DFT results

Al2Ge2Ni7 in P-6m2, -2.25% equibiaxial strain in (0001), other strain components zero by DFT (PBE) → near-Fermi-level density of states (DOS, window half-width ≈ 0.4 eV) 0.480 states/eV per atom
CN5Zr6 in P2/m by r2SCAN meta-GGA → near-Fermi-level density of states (DOS, window half-width ≈ 0.4 eV) 0.298 states/eV per atom
C7NbTa6 in Immm, +1% (001) biaxial strain by r2SCAN meta-GGA → near-Fermi-level density of states (DOS, window half-width ≈ 0.4 eV) 0.313 states/eV per atom, strain energy 4.890 meV per atom, average in-plane normal stress (+ tensile, − compressive) 6.900 GPa
Fe7Co5Ni2 in Cmmm, +4.5% shear strain between [100] and [001] by DFT (PBE) → near-Fermi-level density of states (DOS, window half-width ≈ 0.4 eV) 0.937 states/eV per atom, spin polarisation in the vicinity of the Fermi level -67.07 %, largest single-site spin moment (m_max) 2.797 μ_B, strain energy 8.644 meV per atom, σ_shear 5.340 GPa
L10 NiPt in P4/mmm, ferromagnetic (110) planes stacked antiferromagnetically by RPBE → near-Fermi-level density of states (DOS, window half-width ≈ 0.4 eV) 1.681 states/eV per atom, largest single-site spin moment (m_max) 0.617 μ_B, E − E(FM start) 42.67 meV per Ni atom [observed: Ni0.5Pt0.5 (alloy, Fm-3m): ordered moment = 0.28 μB (for Ni, magnetic diffuse neutron scattering)]
CP2Th in R-3m by vdW-DF-cx → near-Fermi-level density of states (DOS, window half-width ≈ 0.4 eV) 0.478 states/eV per atom
B4La2Pt3Ru3 in P6/mmm, -1% (10-10) biaxial strain by DFT (PBEsol) → near-Fermi-level density of states (DOS, window half-width ≈ 0.4 eV) 0.458 states/eV per atom, strain energy 2.781 meV per atom, average in-plane normal stress (+ tensile, − compressive) -3.357 GPa
Au4Pd5Sn3 in P3m1, in the Au4Cu5Sn3 lattice by PW91 → near-Fermi-level density of states (DOS, window half-width ≈ 0.4 eV) 0.373 states/eV per atom
hexagonal Laves phase Cr2Ta, 10 GPa by vdW-DF-cx → near-Fermi-level density of states (DOS, window half-width ≈ 0.4 eV) 0.914 states/eV per atom
Hf2N6Ti3V in Cm, under uniaxial strain of +1.5% in the [001] direction, other dimensions fixed by DFT (PBEsol) → near-Fermi-level density of states (DOS, window half-width ≈ 0.4 eV) 0.409 states/eV per atom, strain energy 3.439 meV per atom, uniaxial stress (+ tensile, − compressive) 7.291 GPa
Zr2S3Te in Pmn21, -3% biaxial strain in the (010) plane by DFT-LDA (remark: doubtful) → near-Fermi-level density of states (DOS, window half-width ≈ 0.4 eV) 0.433 states/eV per atom
klockmannite copper(II) selenide in P63/mmc, uniaxial strain ∥ [0001]: +2.4% by DFT (PBEsol) → near-Fermi-level density of states (DOS, window half-width ≈ 0.4 eV) 0.323 states/eV per atom, strain energy 4.279 meV per atom, uniaxial stress (+ tensile, − compressive) 2.941 GPa
Mo2Nb2SSe7 in P3m1, uniaxial strain ∥ [1-100]: +1.6% by DFT-LDA → near-Fermi-level density of states (DOS, window half-width ≈ 0.4 eV) 0.384 states/eV per atom
manganese diboride in P6/mmm, 10 GPa by DFT-LDA → near-Fermi-level density of states (DOS, window half-width ≈ 0.4 eV) 0.325 states/eV per atom, largest single-site spin moment (m_max) 1.858 μ_B [observed: MnB2 (P6/mmm) at ambient pressure: ordered moment = 2.6 μB (powder, for Mn, neutron diffraction)]
HfN8TiZr6 in P2/m, uniaxial strain ∥ [010]: +3% by DFT (PBE) → near-Fermi-level density of states (DOS, window half-width ≈ 0.4 eV) 0.347 states/eV per atom
HfN3Zr2 in P2/m, -1.5% (001) biaxial strain by DFT (PBEsol) → near-Fermi-level density of states (DOS, window half-width ≈ 0.4 eV) 0.307 states/eV per atom
O4TaV in I-4m2, moments aligned ferromagnetically by DFT (PBEsol) → near-Fermi-level density of states (DOS, window half-width ≈ 0.4 eV) 0.469 states/eV per atom, spin polarisation in the vicinity of the Fermi level 90.00 %, largest single-site spin moment (m_max) 1.765 μ_B
Cr2MoN4W in P3m1, +1.6% (0001) biaxial strain by DFT (PBEsol) → near-Fermi-level density of states (DOS, window half-width ≈ 0.4 eV) 0.621 states/eV per atom
HfTiNbN3 in Cmcm by DFT (PBE) → near-Fermi-level density of states (DOS, window half-width ≈ 0.4 eV) 0.422 states/eV per atom
MoS8Ti3 in P-6m2, uniaxial strain ∥ [11-20]: +1.6% by PBE+D3(BJ) (remark: doubtful) → near-Fermi-level density of states (DOS, window half-width ≈ 0.4 eV) 0.272 states/eV per atom
HfSi4Ti3 in P21/m by r²SCAN+rVV10 → near-Fermi-level density of states (DOS, window half-width ≈ 0.4 eV) 0.341 states/eV per atom
GeNi4Si3Ti4 in Pm, 8 GPa by DFT (PBEsol) → near-Fermi-level density of states (DOS, window half-width ≈ 0.4 eV) 0.500 states/eV per atom
Mn5Si3-type Si3Zr5 by DFT (PBE) → near-Fermi-level density of states (DOS, window half-width ≈ 0.4 eV) 0.547 states/eV per atom
Mn4O8Zn in C2/m by RPBE (remark: doubtful) → near-Fermi-level density of states (DOS, window half-width ≈ 0.4 eV) 0.338 states/eV per atom, spin polarisation in the vicinity of the Fermi level 50.45 %